Task: estimate the DFT (PBE) result for V-phase Ni4Nb4Si7.
Answer: length of lattice vector a 12.64 Å and c-axis lattice parameter 5.019 Å
As measured, it has a = 12.571, c = 4.988 Å (Co4Zr4Ge7 type).

Task: estimate the r2SCAN meta-GGA result for ZrHfTa2Si2 (zirconium hafnium tantalum silicide) (space group Amm2, orthorhombic) (external pressure of 6 GPa).
Answer: length of lattice vector a 4.578 Å, b lattice parameter 3.683 Å, c-axis lattice parameter 12.20 Å, ρ_calc 11.11 g/cm³, mean distance to the closest neighbouring atom 2.587 Å and average nearest-neighbor distance at the 12-coordinate Hf site 2.960 Å

Task: estimate the DFT (PBE) result for GaCuAsCl (space group I212121, orthorhombic) (external pressure of 4 GPa).
Answer: length of lattice vector a 5.643 Å, b lattice parameter 5.833 Å, c-axis lattice parameter 10.29 Å, ρ_calc 4.779 g/cm³, mean distance to the closest neighbouring atom 2.360 Å and shortest As–neighbor distance in the first coordination shell 2.320 Å

Task: estimate the DFT (PBEsol) result for AgAuSn8 (space group C222) (remark: doubtful: the k-mesh, or the interpolation on it, may be too coarse).
Answer: length of lattice vector a 6.508 Å, b lattice parameter 11.68 Å and c-axis lattice parameter 6.561 Å

Q: What does DFT (PBEsol) give for Co6Pd (space group C2/m)?
A: The length of lattice vector a is 7.908 Å, the b lattice parameter is 3.535 Å, the c-axis lattice parameter is 5.591 Å, the ρ_calc is 9.871 g/cm³, the mean distance to the closest neighbouring atom is 2.415 Å and the conventional unit-cell parameter β is 98.00 deg.

Task: estimate the r2SCAN meta-GGA result for Bi2TiAlO6 (bismuth titanium aluminum oxide) (space group P4/mmm, tetragonal).
Answer: length of lattice vector a 3.865 Å, c-axis lattice parameter 7.703 Å, ρ_calc 8.497 g/cm³, mean distance to the closest neighbouring atom 2.056 Å, shortest Al–neighbor distance in the first coordination shell 1.870 Å and maximum first-shell bond length around aluminum 1.932 Å

Task: estimate the DFT (PBE) result for inverse trirutile Cr2TeO6 (+0.75% (001) biaxial strain) (remark: not the ground state).
Answer: length of lattice vector a 4.630 Å, c-axis lattice parameter 9.113 Å, ρ_calc 5.570 g/cm³, mean distance to the closest neighbouring atom 1.972 Å, shortest Te–neighbor distance in the first coordination shell 1.966 Å and maximum first-shell bond length around tellurium 1.991 Å
Experiment gives unstrained Cr2TeO6 (P42/mnm) a = 4.545, c = 8.995 Å (4 K, neutron powder diffraction).

Task: estimate the DFT (PBEsol) result for LuZr (space group Cm) (-0.8% uniaxial strain along [010]).
Answer: length of lattice vector a 11.95 Å, b lattice parameter 3.268 Å, c-axis lattice parameter 11.50 Å, ρ_calc 9.022 g/cm³, mean distance to the closest neighbouring atom 3.155 Å and shortest Zr–neighbor distance in the first coordination shell 3.130 Å

Task: estimate the DFT (PBEsol) result for alpha-InCuSe2 (external pressure of 4 GPa).
Answer: length of lattice vector a 5.659 Å, c-axis lattice parameter 11.41 Å, ρ_calc 6.116 g/cm³, mean distance to the closest neighbouring atom 2.405 Å, shortest Cu–neighbor distance in the first coordination shell 2.348 Å and maximum first-shell bond length around copper 2.348 Å
In experiments on InCuSe2 (I-42d) at ambient pressure, a = 5.782, c = 11.619 Å (X-ray powder diffraction at room temperature). In experiments on InCuSe2 (chalcopyrite, I-42d) at ambient pressure, the density is 5.77 g/cm³.

Task: estimate the DFT (PBEsol) result for ZrSi2O6 (space group C222).
Answer: length of lattice vector a 5.188 Å, b lattice parameter 9.919 Å, c-axis lattice parameter 6.011 Å, ρ_calc 2.613 g/cm³ and mean distance to the closest neighbouring atom 1.660 Å

Q: What does DFT (PBEsol) give for Cu2ZnGeTe4 (space group I-42m) (+3% uniaxial strain along [001])?
A: The length of lattice vector a is 5.925 Å, the c-axis lattice parameter is 12.21 Å, the ρ_calc is 6.009 g/cm³, the mean distance to the closest neighbouring atom is 2.564 Å, the shortest Te–neighbor distance in the first coordination shell is 2.535 Å and the maximum first-shell bond length around tellurium is 2.653 Å.
In the lab, unstrained Cu2ZnGeTe4 (I-42m) shows a = 5.999 Å (reported as stannite, Cu/Zn disorder likely, X-ray diffraction). In the lab, unstrained Cu2ZnGeTe4 (stannite, I-42m) shows a density of 6.067 g/cm³ (300 K, X-ray).

Q: What does DFT (PBE) give for Li2ScTaS4 (lithium scandium tantalum sulfide) (space group P2/m, monoclinic) (-3% [010] uniaxial strain)?
A: The length of lattice vector a is 6.175 Å, the b lattice parameter is 3.390 Å, the c-axis lattice parameter is 6.346 Å, the ρ_calc is 4.601 g/cm³, the mean distance to the closest neighbouring atom is 2.532 Å and the shortest Li–neighbor distance in the first coordination shell is 2.555 Å.

Q: What does DFT (PBE) give for the Ta-Mo-Co compound Ta2Mo3Co3 (space group Amm2, orthorhombic)?
A: The length of lattice vector a is 4.379 Å, the b lattice parameter is 5.210 Å, the c-axis lattice parameter is 10.17 Å, the ρ_calc is 11.83 g/cm³, the mean distance to the closest neighbouring atom is 2.580 Å and the shortest Ta–neighbor distance in the first coordination shell is 2.574 Å.

Task: estimate the DFT (PBEsol) result for monoclinic WNiO4 (-1% (100) biaxial strain).
Answer: length of lattice vector a 4.584 Å, b lattice parameter 5.569 Å, c-axis lattice parameter 4.858 Å, ρ_calc 8.209 g/cm³, mean distance to the closest neighbouring atom 1.882 Å and shortest O–neighbor distance in the first coordination shell 1.821 Å
In experiments on WNiO4 (P2/c), a = 4.6, b = 5.666, c = 4.912 Å (powder X-ray diffraction, on the paper's own axes).

Task: estimate the DFT (PBEsol) result for LiC (space group Immm).
Answer: length of lattice vector a 3.573 Å, b lattice parameter 4.808 Å, c-axis lattice parameter 5.306 Å, ρ_calc 1.381 g/cm³, mean distance to the closest neighbouring atom 1.719 Å and shortest C–neighbor distance in the first coordination shell 1.259 Å
As measured, it has a = 3.656, b = 4.834, c = 5.442 Å (single crystal, powder X-ray diffraction, on the paper's own axes) and a density of 1.3 g/cm³ (orthorhombic).

Q: What does DFT (PBE) give for Al4C2Ge (space group R3m, rhombohedral)?
A: The length of lattice vector a is 3.230 Å, the c-axis lattice parameter is 33.92 Å, the ρ_calc is 3.325 g/cm³, the mean distance to the closest neighbouring atom is 2.139 Å, the shortest Ge–neighbor distance in the first coordination shell is 2.576 Å and the maximum first-shell bond length around germanium is 2.576 Å.

Task: estimate the DFT (PBEsol) result for Ge3Sn3N8 (space group R-3m) (-1% biaxial strain in the (11-20) plane).
Answer: length of lattice vector a 6.084 Å, c-axis lattice parameter 14.81 Å, ρ_calc 7.143 g/cm³, mean distance to the closest neighbouring atom 1.965 Å, shortest N–neighbor distance in the first coordination shell 1.862 Å and maximum first-shell bond length around nitrogen 2.154 Å

Q: What does r2SCAN meta-GGA give for HfTa2WC4 (hafnium tantalum tungsten carbide) (space group R3m, rhombohedral) (-3% (0001) biaxial strain)?
A: The length of lattice vector a is 3.068 Å, the c-axis lattice parameter is 63.43 Å, the ρ_calc is 14.88 g/cm³, the mean distance to the closest neighbouring atom is 2.197 Å, the shortest C–neighbor distance in the first coordination shell is 2.167 Å and the maximum first-shell bond length around carbon is 2.253 Å.

Q: What does DFT (PBEsol) give for Ba2FeMoO6 (barium iron molybdenum oxide) (space group P4/mmm, tetragonal)?
A: The length of lattice vector a is 3.964 Å, the c-axis lattice parameter is 8.253 Å, the ρ_calc is 6.689 g/cm³ and the mean distance to the closest neighbouring atom is 2.110 Å.

Task: estimate the DFT (PBEsol) result for SnGe3 (tin germanide) (space group P-3m1, trigonal) (+4.5% (0001) biaxial strain).
Answer: length of lattice vector a 4.351 Å, c-axis lattice parameter 13.48 Å, ρ_calc 5.058 g/cm³, mean distance to the closest neighbouring atom 2.530 Å, shortest Ge–neighbor distance in the first coordination shell 2.465 Å and maximum first-shell bond length around germanium 2.662 Å

Task: estimate the DFT (PBEsol) result for the Ni-Ag-Sn compound Ni3Ag3Sn2 (space group Amm2, orthorhombic) (-3% (001) biaxial strain).
Answer: length of lattice vector a 4.307 Å, b lattice parameter 5.452 Å, c-axis lattice parameter 10.34 Å, ρ_calc 10.08 g/cm³, mean distance to the closest neighbouring atom 2.647 Å and shortest Ni–neighbor distance in the first coordination shell 2.590 Å

Q: What does DFT (PBE) give for the Os-Cd-Zn-Ga compound Os2CdZn4Ga (space group R-3m, rhombohedral) (external pressure of 4 GPa)?
A: The length of lattice vector a is 4.353 Å, the c-axis lattice parameter is 21.42 Å, the ρ_calc is 11.68 g/cm³, the mean distance to the closest neighbouring atom is 2.630 Å, the shortest Os–neighbor distance in the first coordination shell is 2.603 Å and the maximum first-shell bond length around osmium is 3.120 Å.

Q: What does r2SCAN meta-GGA give for the W-Mo compound W6Mo (space group R-3, rhombohedral) (+3% (0001) biaxial strain)?
A: The length of lattice vector a is 12.23 Å, the c-axis lattice parameter is 2.685 Å, the ρ_calc is 17.18 g/cm³, the mean distance to the closest neighbouring atom is 2.685 Å, the shortest W–neighbor distance in the first coordination shell is 2.685 Å and the maximum first-shell bond length around tungsten is 2.818 Å.

Task: estimate the PBE+D3(BJ) result for VScAs3I3 (space group Pm, monoclinic) (-1.2% (001) biaxial strain).
Answer: length of lattice vector a 5.539 Å, b lattice parameter 3.687 Å, c-axis lattice parameter 11.02 Å, ρ_calc 5.327 g/cm³, mean distance to the closest neighbouring atom 2.626 Å and shortest V–neighbor distance in the first coordination shell 2.583 Å